DFT results

formula & symmetry & system & method & result & measured \\
\hline
RuIn$_{3}$ & P4$_{2}$/mnm & -1.2% biaxial strain in the (110) plane & DFT-LDA & calculated smallest direct gap 0.466 eV & - \\
ordered In$_{0.5}$Ga$_{0.5}$Sb & Pmn2$_{1}$ & - & HISS & calculated band gap 0.59 eV & In0.5Ga0.5Sb (alloy, F-43m): band gap = 0.34 eV \\
Ta$_{6}$NiPt$_{3}$ & Amm2 & - & PET-OMat-S (machine-learned potential) & shear modulus (Hill average) 68.13 GPa; Young's modulus (Hill average) 184.7 GPa; highest zone-centre vibration of the computed cell 179.1 cm⁻¹; energy of mixing from Ta3Ni2 and Ta3Pt2 in the I4/mmm structure 2.596 meV/atom; Poisson's ratio (Hill average) 0.355; longitudinal speed of sound in a polycrystal 4.213 km/s & - \\
Cu2Sb-type manganese aluminum germanide & - & +1% biaxial strain in the (110) plane & r2SCAN meta-GGA & lattice constant a 3.871 Å; lattice constant c 6.037 Å; density 5.674 g/cm³; mean distance to the nearest neighbour 2.542 Å; shortest distance from Al to its first shell of neighbours 2.524 Å; longest distance from Al to its first shell of neighbours 2.758 Å & unstrained MnAlGe (P4/nmm): a = 3.914, c = 5.933 Å (diffraction); unstrained MnAlGe (tetragonal, P4/nmm): density = 5.65 g/cm³ \\
TiFeCoSi & F$\bar{4}$3m & +1.5% biaxial strain in the (001) plane & r2SCAN meta-GGA & lowest optical phonon at the zone centre (negative if imaginary) 239.9 cm⁻¹ & - \\
ordered BaSe$_{0.25}$Te$_{0.75}$ & Pmmm & -0.8% biaxial strain in the (001) plane & r2SCAN+D4 & energy relative to the unstrained cell 5.603 meV/atom; mean in-plane stress, positive in tension -0.530 GPa & - \\
Pb$_{3}$S$_{2}$Se & C2/c & -0.8% biaxial strain in the (001) plane & r2SCAN+rVV10 & energy relative to the unstrained cell 0.870 meV/atom; mean in-plane stress, positive in tension -0.649 GPa & - \\
CaIn2O4 & Fd-3m & on the lattice of CaY2O4 & DFT (PBEsol) & static dielectric constant 12.0 & - \\
InBSb$_{2}$ & P$\bar{4}$m2 & - & DFT (PBEsol) & elastic Debye temperature 228.2 K & - \\
rock-salt magnesium selenide & Fm$\bar{3}$m & -1% uniaxial strain along [111] & EV93 & calculated smallest direct gap 3.067 eV & unstrained MgSe (zincblende, F-43m): band gap = 4.0 eV \\
HfTiCN & R3m & at 7.5 GPa & DFT (PBEsol) & lowest optical phonon at the zone centre (negative if imaginary) 194.7 cm⁻¹ & - \\
TiNi$_{2}$ & Fd$\bar{3}$m & - & PBEsol+DMFT & largest lasting moment of a d shell in the paramagnet 0.277 μB; largest instantaneous moment of a d shell 1.656 μB; mass enhancement of the quasiparticles 1.344 & - \\